BeHgO₂ in #66 by r2SCAN+rVV10 → calculated band gap 2.93 eV
FeCuBi₂O₆ in #146 by r2SCAN+U → calculated band gap 0.53 eV
rubidium dititanate in #12 by DFT-HSE06 → calculated band gap 5.16 eV
WBe₄O₇ in #186 by DFT-r2SCAN → calculated band gap 3.16 eV
Ti2Ta4Al2C5 in R-3m by DFT-r2SCAN → calculated band gap 0.00 eV
ZnBe₃Po₂Te₂ in #5 by DFT-HSE06 → calculated band gap 2.43 eV
LiCd7PdRh15O32 in R3m by DFT-HSE06 → calculated band gap 1.43 eV
NaLiSc2O4 in R-3m by DFT-HSE06 → calculated band gap 5.78 eV
Th3WN6 in P1 by DFT-HSE06 → calculated band gap 2.21 eV
Ba2CdTeO6 in Fm-3m by r2SCAN+rVV10 → calculated band gap 1.94 eV [lab value: Ba2CdTeO6 (I4/m): band gap = 3.3 eV (powder, diffuse reflectance)]
Zn₃SbI₃ in #38 by r2SCAN+D4 → calculated band gap 1.45 eV
CsSiHS in #11 by DFT-HSE06 → calculated band gap 1.93 eV
PdScSb in #129 by r2SCAN+rVV10 → calculated band gap 0.00 eV [lab value: PdScSb (F-43m): band gap = 0.23 eV]
Rb4In2O3 in C2/m by DFT-HSE06 → calculated band gap 1.40 eV
Sn₂Tl₂TeS₂ in #166 by HSE06+D3 → calculated band gap 0.00 eV
sodium orthotitanate in #2 by DFT-HSE06 → calculated band gap 4.95 eV
strontium nitride bromide in #166 by DFT-r2SCAN → calculated band gap 2.28 eV
YTiSi in P4/nmm by DFT-PBE → calculated band gap 0.00 eV
LiNaS in #129 by DFT-HSE06 → calculated band gap 4.21 eV
Au₂Yb₃Te₄ in #216 by r2SCAN+rVV10 → calculated band gap 0.00 eV
ScBaNaGe₂O₇ in #2 by DFT-PBEsol → calculated band gap 3.90 eV
ThCeN₃H in #156 by DFT-HSE06 → calculated band gap 2.22 eV
lead(IV) fluoride in #139 by optB86b-vdW → calculated band gap 1.93 eV
In₂Ba₃O₅Se in #123, start: r²SCAN by GW (G₀W₀@r2SCAN) → calculated band gap 2.09 eV